DFT results

Sr2Au4ZnAl3 intermetallic (P-4m2, tetragonal); PET-OMat-S (machine-learned potential); formation enthalpy -0.62 eV/atom
YCuAl (P-62m); PET-OMat-S (machine-learned potential); formation enthalpy -0.46 eV/atom
Pt2TaS5Te (Cm, monoclinic); PBEsol (remark: doubtful: it includes the strain energy of another functional's geometry); formation enthalpy -0.50 eV/atom
NiHf intermetallic (P31m, trigonal); OFR2 (remark: doubtful: it includes the strain energy of another functional's geometry); formation enthalpy -0.42 eV/atom [experiment: NiHf (Cmcm): formation enthalpy = -96.6 kJ/mol (298 K, direct synthesis calorimetry)]
Ti2Hf2Se7Te (Pm, monoclinic); r²SCAN (remark: doubtful: it includes the strain energy of another functional's geometry); formation enthalpy -1.34 eV/atom
Ni4CuAg2 intermetallic (Cmcm, orthorhombic); r²SCAN; formation enthalpy 0.19 eV/atom
hafnium titanium aluminum carbide Hf4Ti2Al3C3 (C2/c, monoclinic); r²SCAN; formation enthalpy -0.80 eV/atom
RuBa2O2Se2 (C2/m, monoclinic); r2SCAN+rVV10 (remark: doubtful: it includes the strain energy of another functional's geometry); formation enthalpy -1.93 eV/atom
Pd5Pt7Al4 intermetallic (Amm2, orthorhombic); PBEsol; formation enthalpy -0.70 eV/atom
LaCoAl intermetallic (P21/c, monoclinic); HSE06 (remark: doubtful: it includes the strain energy of another functional's geometry); formation enthalpy -0.21 eV/atom
Sr2RuGa3 intermetallic (P63/mmc, hexagonal); PBEsol; formation enthalpy -0.38 eV/atom
AlTa2W5 (Pm); PBEsol; formation enthalpy 0.00 eV/atom
Al4B4N7P (Pm, monoclinic); revTPSS (remark: doubtful: it includes the strain energy of another functional's geometry); formation enthalpy -0.72 eV/atom
Ti2NbTe5Se (Cm, monoclinic); r2SCAN+SOC (remark: doubtful: it includes the strain energy of another functional's geometry); formation enthalpy -0.78 eV/atom
MnPd3Pt2 intermetallic (C2, monoclinic); BLYP (remark: not the ground state; doubtful: it includes the strain energy of another functional's geometry); formation enthalpy -0.16 eV/atom
RhPS (P213, cubic); PET-OMAD-S+D3(BJ) (machine-learned potential); formation enthalpy -0.93 eV/atom
Fe3Co3Ni4 intermetallic (P3m1, trigonal); LDA (remark: doubtful: it includes the strain energy of another functional's geometry); formation enthalpy 0.03 eV/atom
Ca2Ni4AlGa3 intermetallic (C222, orthorhombic); HSE06 (remark: doubtful: it includes the strain energy of another functional's geometry); formation enthalpy -0.38 eV/atom
ScHfRhZn intermetallic (P4mm, tetragonal); HSE06 (remark: doubtful: it includes the strain energy of another functional's geometry); formation enthalpy -0.71 eV/atom
MgTi intermetallic (P4/nmm, tetragonal); PET-OMat-S (machine-learned potential); formation enthalpy 0.02 eV/atom
CdZnSb2Te4Cl2 (C2/m, monoclinic); r2SCAN+SOC (remark: doubtful: it includes the strain energy of another functional's geometry); formation enthalpy -0.45 eV/atom
Pt3Ir2Co intermetallic (Cmmm, orthorhombic); PBEsol; formation enthalpy 0.07 eV/atom
In8Se5S3 (Cm, monoclinic); rev-vdW-DF2; formation enthalpy -0.52 eV/atom
HfTaNb2S8 (C2/m); LDA (remark: doubtful: it includes the strain energy of another functional's geometry); formation enthalpy -1.30 eV/atom
Ti3IrCo2 intermetallic (P-3m1, trigonal); r²SCAN; formation enthalpy -0.65 eV/atom
PtAu3 (I4/mmm); HSE06 (remark: doubtful: it includes the strain energy of another functional's geometry); formation enthalpy 0.00 eV/atom
CoNiAl intermetallic (I41md, tetragonal); optB88-vdW (remark: doubtful: it includes the strain energy of another functional's geometry); formation enthalpy -0.33 eV/atom
C16N8H48Br3Cl (P1, triclinic); PBEsol; formation enthalpy -0.31 eV/atom
W4Ta2CN5 (P3m1, trigonal); SevenNet-0 (machine-learned potential); formation enthalpy -0.38 eV/atom
rubidium potassium silver carbide RbK2Ag3C6 (C2/m, monoclinic); r²SCAN; formation enthalpy 0.26 eV/atom
CdZnGe2As4 (I-4); r²SCAN; formation enthalpy -0.18 eV/atom
lead tin oxide PbSnO3 (R3c, rhombohedral); BEEF-vdW; formation enthalpy -1.45 eV/atom